According to HSE, MgGeO3 (magnesium metagermanate) (R-3c) has a calculated smallest direct gap of 4.83 eV, a mass density of 5.13 g/cm^3 and a formation energy with respect to competing phases of 158 meV per atom. Measurements on MgGeO3 (Pbca) find an optical gap of 5.68 eV (polycrystal, 295 K, diffuse reflectance). Measurements on MgGeO3 (ilmenite, R-3) find a density of 4.97 g/cm³.
According to HSE06+D3, 1T-hafnium disulphide (P-3m1) has a calculated smallest direct gap of 2.67 eV and a mass density of 6.31 g/cm^3. Measurements on it find a density of 6.03 g/cm³ (hexagonal, theoretical density).
At the r²SCAN+rVV10 level, α-bismuth(I) bromide (C2/m) shows an electron effective mass m* of 0.25 mₑ.
At the HSE level, Sn6SiF16 (C2/c) shows a calculated band gap of 4.77 eV.
According to r²SCAN with independent particles and HSE06's gap, CdTc2O7S (P3m1) has an ion-clamped dielectric constant within the independent-particle approximation (IPA) of 4.31, a ν_d of 9.6, a difference in optical absorption threshold between polarizations of 0.05 eV, a theoretical maximum solar cell efficiency for a film 500 nm thick of 2.0 % and an α(589 nm) of 0.00 per μm.
At the GGA-PBE level, Li2CuB (P-3m1) shows an atomic volume of 12.8 Å³/atom.
At the r²SCAN+rVV10 with independent particles and r²SCAN+rVV10's gap, at long wavelengths level, K2SiAs2 (Ibam) shows a static birefringence Δn (IPA) of 0.436 and a zero-frequency IPA refractive index n(0) of 2.56.
According to r²SCAN+rVV10, CdSb2O6 (P-31m) has a mass density of 6.57 g/cm^3, a formation energy with respect to competing phases of 6 meV per atom and a cohesive energy of 4.27 eV/atom.
At the r²SCAN, of the electrons alone, at long wavelengths level, CaB2O4 (Pbcn) shows an optical index n of 1.651 and a birefringence of 0.129.
At the HSE level, LiNbWO6 (R3) shows a calculated smallest direct gap of 4.54 eV, a mass density of 5.99 g/cm^3 and a formation energy with respect to competing phases of 26 meV per atom.
At the r²SCAN+rVV10, averaged at 300 K level, HgMnS2 (R3m) shows a mean hole effective mass m_h* of 0.84 mₑ.
According to r²SCAN, Sr2PdH6 (Fm-3m) has a mass density of 4.33 g/cm^3, a cohesive energy of 2.88 eV/atom and a D(E_F) of 0.215 per eV per atom.
At the a learned potential, harmonic, on a structure that the potential relaxed and DFT didn't level, MgBeSi (P63/mmc) (element: Mg) shows a MLIP-predicted lowest ω_opt(Γ) (< 0 if imaginary) of 142 cm^-1, a maximum phonon frequency at Γ from a machine-learned interatomic potential (no NAC) of 594 cm^-1, a lowest vibrational wavenumber among modes that double the unit cell (machine-learned force field, negative when imaginary) of 78 cm^-1, a MLIP minimum phonon frequency ω_min (negative if imaginary, otherwise 0) of 0 cm^-1, a highest phonon wavenumber calculated with a machine-learning force field of 611 cm^-1 and an average phonon frequency from a machine-learning interatomic potential of 297 cm^-1.
According to r²SCAN+rVV10, CoCu2AgAu7O2 (P3m1) has an E_form of -0.34 eV/atom.
According to HSE, NaTcSiO6 (F-43m) has a calculated band gap of 1.17 eV.
According to PBEsol, from the optical spectrum, YMgPd2 (Fm-3m) (wavelength: 633, thickness: 10) has a plasma frequency of the Drude term of 6.19 eV.